Calculations on HgGaAlSe4 [I-4] with r2SCANh yield a theoretical band gap of 2.11 eV.

With DD-r2SCANH with spin-orbit coupling, we obtain for zincospiroffite (Zn2Te3O8) a theoretical band gap of 5.69 eV. Experiment gives Zn2Te3O8 (C2/c) a band gap of 3.75 eV (single crystal, optical absorption).